Calculated properties

Calculations on SnGe₅SiC (Pm) with PET-OMAD-S (machine-learned potential) yield a GH of 42.96 GPa, a polycrystalline Young's modulus (Hill) of 108.8 GPa, a highest phonon frequency at q = 0 for the cell used in the calculation of 611.6 cm-1, a Hill-averaged Poisson ratio of 0.267, a hardness (Vickers, empirical estimate) of 6.487 GPa and a polycrystalline longitudinal sound velocity of 5.047 km s⁻¹.

With optB86b-vdW, we obtain for ilmenite-type LiNbO₃ a computed min. direct gap of 3.912 eV. Experiment gives LiNbO3 (R3c) a smallest direct gap of 4.3 eV (single crystal, 298 K, direct transition).

With BEEF-vdW, we obtain for ZrRuNiIn (F-43m) a ΔEf of -0.35 eV per atom.

With HSE06, we obtain for La₃LuO₆ (P3m1) (uniaxial ε_[0001] = +3.6%, ε⊥ = 0) a computed min. direct gap of 5.487 eV.

With TM, we obtain for Sn₇Ge₆PbSi₂ (Pm) (remark: doubtful: it includes the strain energy of another functional's geometry) a ΔEf of 0.13 eV per atom.

Calculations on W₂Mo₂Ir₃Pt (Cmm2) with r2SCAN yield a total EPC strength λ of 0.347 and an electron mean free path at 300 K of 9.438 nm.

Calculations on Cs2MgCdAs2 (P-4m2) with PBEsol (remark: doubtful) yield an average electronic part of the relative permittivity of 9.032 and a long-wavelength index of refraction (isotropic average) of 3.005.

Calculations on Ra₂SrSeS₂ (C2/c) with optB88-vdW (remark: doubtful: it includes the strain energy of another functional's geometry) yield an excess enthalpy over a mechanical mixture of Immm Ra₂SrS₃ and Immm Ra₂SrSe₃ of 6.181 meV/atom.

With r2SCAN, we obtain for MgCuAl (Imma) (pressure: 5 GPa) an a-axis length of 5.036 Å, a length of lattice vector b of 5.116 Å, a lattice parameter c of 6.897 Å, a crystallographic density Dx of 4.292 g/cc, a nearest-neighbor distance averaged over all atoms of 2.606 Å and a shortest Al–X distance (X in the first shell) of 2.489 Å.

Calculations on wurtzite CdS (P6₃mc) with PBEsol (remark: doubtful) yield a static dielectric constant κ of 9.6. In experiments on it, the static permittivity is 9.3.

Calculations on TiNi (P4/nmm) with r2SCAN yield an average volume per atom of 13.4 Å³/atom. Experiment gives TiNi (P21/m) a volume of 13.68 Å³/atom (diffraction).

Calculations on ordered K₀.₅Na₀.₅InBr₂ (P2/m) with r2SCAN+SOC yield an average volume per atom of 34.0 Å³/atom.

Calculations on CaIn₂O₄ (Cmcm) with PET-OMAD-S (machine-learned potential) yield an average volume per atom of 12.6 Å³/atom.

With r2SCAN, we obtain for spinel Zn₂SiO₄ an average volume per atom of 9.6 Å³/atom. When Zn2SiO4 (R-3) is measured, the volume is 12.52 Å³/atom (diffraction).

Calculations on RbVOBrCl3 (P1) with PBEsol (remark: doubtful) yield an electron effective mass of 3.00 mₑ.

Calculations on HfGe (P6₃/mmc) (wurtzite input cell) with PBEsol (remark: doubtful) yield an average Fermi velocity of 4.883 10⁵ m/s.